{"formula": "ZrTeFI", "sg": "R3m, rhombohedral", "case": "lattice fixed to that of ZrTeHI", "xc": "rVV10", "shear modulus (Hill average) [GPa]": 21.38, "Young's modulus (Hill average) [GPa]": 57.48, "elastic constant C11 [GPa]": 145.0, "elastic constant C12 [GPa]": 82.60, "elastic constant C13 [GPa]": 26.11}
{"formula": "Pb3Zn5S6Se2", "sg": "P3m1, trigonal", "xc": "PET-MAD-S 1.6 (machine-learned potential)", "remark": "without LO-TO splitting", "highest zone-center phonon [cm⁻¹]": 316}
{"formula": "Zr3TiV2Ge4", "sg": "Amm2, orthorhombic", "xc": "DFT-r2SCAN", "density [g/cm³]": 6.918, "mean distance to the nearest neighbour [Å]": 2.590, "lattice constant a [Å]": 3.787, "lattice constant b [Å]": 9.594, "lattice constant c [Å]": 9.435, "mean distance from the V site to its 4 nearest neighbours [Å]": 2.625}
{"formula": "Ru3PtNiAl5", "sg": "P4mm, tetragonal", "xc": "OFR2", "calculated band gap [eV]": 0.00}
{"formula": "PtCo3", "sg": "Imm2, orthorhombic", "xc": "DFT-r2SCAN", "calculated band gap [eV]": 0.00}
{"formula": "Nb4W2Mo3", "sg": "P-3m1, trigonal", "xc": "DFT-PBEsol", "formation energy [eV per atom]": -0.09}
{"formula": "UAu2", "sg": "Cmmm, orthorhombic", "case": "+1% equibiaxial strain in (001)", "xc": "DFT-PBEsol", "calculated band gap [eV]": 0.00}
{"formula": "B2 WMo", "sg": "Pm-3m", "case": "-1% biaxial strain in the (001) plane", "xc": "SevenNet-0 (machine-learned potential)", "volume [Å³ per atom]": 16.0}
{"formula": "HfNbF6", "sg": "Fm-3m, cubic", "xc": "WC", "remark": "doubtful: a missing or small moment may come from starting with too little spin, or none", "bulk modulus [GPa]": 102}
{"formula": "FeNiAl2", "sg": "P4/mmm", "xc": "EAM (force field)", "lowest optical phonon at the zone centre (negative if imaginary) [cm⁻¹]": 160.8}
{"formula": "Ni3HgAl2", "sg": "P4/mmm, tetragonal", "xc": "PET-OMat-S (machine-learned potential)", "formation energy [eV per atom]": -0.38}
{"formula": "Cu2HgSiSSe3", "sg": "Cm, monoclinic", "xc": "DFT-r2SCAN", "hole mass (harmonic mean over directions) [m_e]": 0.265, "median energy of the optical transitions [eV]": 3.868}
{"formula": "ZrMoNi2Si4", "sg": "P4mm", "xc": "PET-OMat-S (machine-learned potential)", "shear modulus (Hill average) [GPa]": 74.82, "Young's modulus (Hill average) [GPa]": 192.9, "elastic constant C11 [GPa]": 231.2, "elastic constant C12 [GPa]": 136.2, "elastic constant C13 [GPa]": 121.3, "elastic constant C33 [GPa]": 174.1}
{"formula": "CdZn5Te6", "sg": "P3m1, trigonal", "xc": "DFT (LDA)", "calculated band gap [eV]": 0.69}
{"formula": "FePd4Ni4", "sg": "C2/m", "case": "+2% biaxial strain in the (100) plane, other dimensions held", "xc": "DFT-HSE06", "remark": "doubtful: the cells may be in different spin or electronic states, so their differences needn't come from the stated change", "density of states within about 0.2 eV of the Fermi level [states/eV per atom]": 0.282, "spin polarisation near the Fermi level [%]": -43.27, "largest spin moment on one atom [μB]": 3.617}
{"formula": "TaCoTe2", "sg": "P2_1/c, monoclinic", "case": "pressure: 6 GPa", "xc": "r2SCAN+D3(BJ)", "volume [Å³ per atom]": 20.1, "observed": "TaCoTe2 (P21/c) at ambient pressure: volume = 22.21 Å³/atom (298 K, diffraction)"}
{"formula": "Nb3W6Mo2", "sg": "C2/m", "xc": "HSEsol", "density of states within about 0.4 eV of the Fermi level [states/eV per atom]": 0.361}
{"formula": "Ca5Au4In", "sg": "P4/mmm", "xc": "WC", "density of states within about 0.2 eV of the Fermi level [states/eV per atom]": 0.664}
{"formula": "Nb4AlGeC2", "sg": "P-6m2", "xc": "SCAN", "remark": "doubtful: it includes the strain energy of another functional's geometry", "formation energy [eV per atom]": -0.61}
{"formula": "Ta4Sb2AsP", "sg": "P-3m1", "xc": "DFT-PBEsol", "remark": "without LO-TO splitting", "highest zone-center phonon [cm⁻¹]": 391}
{"formula": "La6Pt2Au", "sg": "P-31m", "xc": "BLYP", "formation energy [eV per atom]": -0.82}
{"formula": "SiPd2", "sg": "I4/mmm, tetragonal", "xc": "DFT-r2SCAN", "lattice constant a [Å]": 2.951, "lattice constant c [Å]": 9.675, "density [g/cm³]": 9.494, "mean distance to the nearest neighbour [Å]": 2.504, "shortest distance from Pd to its first shell of neighbours [Å]": 2.504, "longest distance from Pd to its first shell of neighbours [Å]": 2.951, "observed": "SiPd2 (P-62m): density = 9.59 g/cm³"}
{"formula": "Sn2H2Cl4", "sg": "P2_1/c, monoclinic", "xc": "DFT-r2SCAN", "remark": "doubtful: it includes the strain energy of another functional's geometry", "formation energy [eV per atom]": -0.62}
{"formula": "Zr4VC4", "sg": "I4/m, tetragonal", "xc": "PBEsol+SOC", "magnetic moment [μB per atom]": 0.08}